Calculated properties

tetragonal MgAg₅Zn₂ in I4/mcm by r²SCAN+SOC → D(E) averaged from about 0.4 eV below to about 0.4 eV above EF 0.259 states/eV per atom
Gd2S3-type Y₂O₃ by MACE-MPA-0 (machine-learned potential) → compression modulus 133 GPa; vs experiment: Y2O3 (Ia-3): bulk modulus 146 GPa (powder, equation of state)
rhombohedral WTi₂VC₄ (112̄0) in R3m, t_film = 4.5 Å by HSE12s (remark: doubtful: it includes the strain energy of another functional's geometry) → surface energy 3.66 J/m^2
monoclinic MoVS₂Se₂ in Pm by r²SCAN+D3(BJ) → D(E) averaged from about 0.4 eV below to about 0.4 eV above EF 0.124 states/eV per atom, spin polarisation near the Fermi level -44.45 %, largest single-site spin moment (m_max) 1.022 μB
orthorhombic InCu₃O₂ in Pccm by SOGGA11 → D(E) averaged from about 0.4 eV below to about 0.4 eV above EF 0.203 states/eV per atom
trigonal Ir₂CoAl in P3m1 by mBEEF (remark: doubtful: it includes the strain energy of another functional's geometry) → ΔHf -0.19 eV atom⁻¹
orthorhombic Ca₂Pd₅PtAl₄ in Cmmm by PBEsol → compression modulus 123 GPa
triclinic Sr₃Zn₃Ga in P1̄, aluminum dopant on a zinc site (Al_Zn) (next to 2 Zn), sublattice concentration 1/12 by r2SCAN → D(E) averaged from about 0.4 eV below to about 0.4 eV above EF 0.617 states/eV per atom
trigonal Ni₂In₃ in P3̄m1 by OFR2 → D(E) averaged from about 0.4 eV below to about 0.4 eV above EF 0.345 states/eV per atom
Hf2Ir2Co2InGa in P-4m2, Tl substituting for In, 1 in 4 by r2SCAN → D(E) averaged from about 0.4 eV below to about 0.4 eV above EF 0.307 states/eV per atom, spin polarisation near the Fermi level 67.83 %, total spin moment per cell 8.233 μB, largest single-site spin moment (m_max) 1.337 μB
monoclinic ordered In₀.₅Al₀.₅S (100) in C2, t_film = 15.0 Å by HSEsol → calculated E_gap 1.68 eV
tetragonal TiIrCoAl in P4mm, copper dopant on an iridium site (Cu_Ir), sublattice concentration 1/8 by rVV10 → D(E) averaged from about 0.4 eV below to about 0.4 eV above EF 0.716 states/eV per atom